{"compound": "tetragonal AlCuCo2", "space_group": "P4/mmm", "system": "on the lattice of Ru2CuAl", "method": "r²SCAN+SOC", "near-Fermi-level density of states (DOS, window half-width ≈ 0.2 eV) [states/eV per atom]": 0.561, "max. atomic spin moment ms [μ_B]": 1.509, "magnitude of the largest atomic orbital magnetic moment [μ_B]": 0.070}
{"compound": "orthorhombic Ag2KAsO4", "space_group": "I222", "method": "rMS-RPBEl", "formation enthalpy [eV per atom]": -0.88}
{"compound": "tetragonal CuPd8", "space_group": "I4/mmm", "method": "AM05", "near-Fermi-level density of states (DOS, window half-width ≈ 0.2 eV) [states/eV per atom]": 1.709}
{"compound": "monoclinic W8Ta2Hf", "space_group": "C2/m", "method": "r2SCAN meta-GGA", "mean bond length between the Hf site and its 8 nearest neighbours [angstrom]": 2.829}
{"compound": "tetragonal Ti2YN3", "space_group": "I4/mmm", "system": "+2% biaxial strain in the (001) plane", "method": "SCAN", "calculated electronic band gap [eV]": 0.00}
{"compound": "rhombohedral Al4CuCo2Ir", "space_group": "R-3m", "method": "MACE-MPA-0 (machine-learned potential)", "volume [Å^3/atom]": 12.5}
{"compound": "triclinic ordered PdTe0.5Se0.5S", "space_group": "P1", "system": "-0.5% biaxial strain in the (001) plane", "method": "HSE06 hybrid DFT", "calculated Eg^dir [eV]": 1.625}
{"compound": "hexagonal V2CSb", "space_group": "P6_3/mmc", "system": "+3% biaxial strain in the (0001) plane", "method": "PBEsol+DMFT", "max. long-lived d moment (PM state) [μ_B]": 0.263, "largest instantaneous d-electron local moment [μ_B]": 1.839, "mass enhancement factor": 1.273}
{"compound": "Zr4BN3", "space_group": "Pm-3m", "system": "at 2 GPa", "method": "PET-OMat-S (machine-learned potential)", "volume [Å^3/atom]": 12.6}
{"compound": "orthorhombic NpLi3S4", "space_group": "Fmmm", "method": "DFT-LDA", "near-Fermi-level density of states (DOS, window half-width ≈ 0.4 eV) [states/eV per atom]": 0.641, "spin polarisation of the electronic states near the Fermi level [%]": 99.61, "max. atomic spin moment ms [μ_B]": 2.381}
{"compound": "rhombohedral Pb7Se3Te4", "space_group": "R-3m", "system": "R-3m order with 43% unlike pairs", "method": "r2SCAN meta-GGA", "calculated Eg^dir [eV]": 0.921}
{"compound": "orthorhombic Cu3PtY2La2", "space_group": "Pmm2", "system": "Pmm2 order with 50% unlike pairs", "method": "HSE06 hybrid DFT", "calculated electronic band gap [eV]": 0.00}
{"compound": "H8N2ClF", "space_group": "F-43m", "system": "at 7.5 GPa", "method": "DD-PBE0", "calculated electronic band gap [eV]": 9.88}
{"compound": "bcc Sn", "space_group": "Im-3m", "method": "vdW-DF2", "volume [Å^3/atom]": 33.6, "observed": "Sn (I41/amd): volume 27.05 Å³/atom (diffraction)"}
{"compound": "cubic MnTaVGe", "space_group": "F-43m", "system": "on the lattice of VCrMnGe", "method": "DFT (PBEsol)", "magnetic moment [Bohr magnetons per atom]": 0.00}
{"compound": "trigonal Ni3Pd3Co4", "space_group": "P3m1", "method": "r2SCAN meta-GGA", "remark": "doubtful: it includes the strain energy of another functional's geometry", "formation enthalpy [eV per atom]": 0.08}
{"compound": "cubic WSi", "space_group": "P2_13", "method": "vdW-DF-C09", "near-Fermi-level density of states (DOS, window half-width ≈ 0.2 eV) [states/eV per atom]": 0.577}
{"compound": "tetragonal ZnAu6V", "space_group": "P4/mmm", "method": "DFT-LDA", "magnetic moment [Bohr magnetons per atom]": 0.00}
{"compound": "tetragonal Mn2LaSr2O7", "space_group": "I4mm", "system": "spins ferromagnetic", "method": "rSCAN", "remark": "doubtful: it includes the strain energy of another functional's geometry", "formation enthalpy [eV per atom]": -2.93}
{"compound": "rhombohedral In3BAs4", "space_group": "R-3m", "system": "at 6 GPa", "method": "HSE06 hybrid DFT", "calculated electronic band gap [eV]": 0.00}
{"compound": "monoclinic ordered Hf0.5Ti0.5Au", "space_group": "C2/m", "system": "+3.6% uniaxial strain along [100]", "method": "r2SCAN meta-GGA", "magnetic moment [Bohr magnetons per atom]": 0.41}
{"compound": "monoclinic Ag2Sb2MnSe6", "space_group": "C2/m", "method": "MACE-MPA-0 (machine-learned potential)", "volume [Å^3/atom]": 24.6}
{"compound": "Ga2Al3AsSb4", "space_group": "Cm", "method": "DFT (PBEsol)", "volume [Å^3/atom]": 27.7}
{"compound": "monoclinic TiCaBr5", "space_group": "C2/c", "method": "HSE06 hybrid DFT", "calculated electronic band gap [eV]": 2.77}